Task: estimate the GGA-PBE result for VMoNi4 (100) (C2/m, no. 12) (4.2 Å thick).
Answer: surface energy σ 2.17 J/m^2

Task: estimate the HSE06@PBE result for Al2CS (P3m1, no. 156).
Answer: calculated electronic band gap 2.59 eV

Q: What does rev-vdW-DF2 give for the neutral point defect V_Ni in Ni2SbPS6 (P31m, no. 157) (vs. pure elements, 30 atoms/cell)?
A: The defect formation enthalpy ΔH_f is 1.61 eV.

Q: What does GGA-PBEsol give for the neutral point defect V_Ti in Ti2TaNbAl12 (Pmmm, no. 47) (periodic cell with 32 atoms)?
A: The electronic DOS in a window of about ±0.4 eV centered on the Fermi energy is 0.332 states/eV per atom.

Task: estimate the GGA-PBEsol result for Ti2SiGe (100) (Pmn21, no. 31) (9.2 Å thick).
Answer: electronic DOS in a window of about ±0.2 eV centered on the Fermi energy 0.637 states/eV per atom

Experimentally, TaN (P-62m) has a volume of 11.34 Å³/atom (diffraction).
Task: estimate the GGA-PBEsol result for ε-tantalum nitride (P-62m, no. 189).
Answer: V/N 11.2 Å^3/atom

Task: estimate the HSE03 result for the point defect Co_In in CuIn2O4 (I41/amd, no. 141) (substituted fraction x = 1/8).
Answer: total spin magnetic moment of the cell 4 μB and largest single-site spin moment (m_max) 0.791 μB

Q: What does r²SCAN give for the (100) surface of Ga4AlAs5 (Imm2) (6.0 Å film)?
A: The surface energy σ is 0.80 J/m^2.

Q: What does GGA-PBE give for the neutral point defect V_Ti in TiTaC2 (Pmm2, no. 25) (periodic cell with 32 atoms)?
A: The average outward movement of the atoms coordinating the defect site is 0.139 Å and the largest displacement of a host atom is 0.405 Å.

Q: What does GGA-PBE give for SnPb2Mg3Se6 (C2/m)?
A: The bulk modulus K is 54 GPa.

When GaP0.5As0.5 (alloy, F-43m) is measured, the smallest direct gap is 2.04 eV (polycrystal, 1e+17 carriers per cm³, 300 K, electroreflectance).
Q: What does HSE06@PBE give for CuPt-ordered Ga2PAs?
A: The calculated direct band gap is 1.490 eV.

Measurements on SnSe (orthorhombic (GeS-type, Pnma)) find an electron affinity of 4.03 eV ((100) face, photoemission plus optical absorption).
Task: estimate the LDA result for a sheet of alpha-tin monoselenide (Pnma, no. 62) (3 ML).
Answer: conduction band minimum below the vacuum level 4.00 eV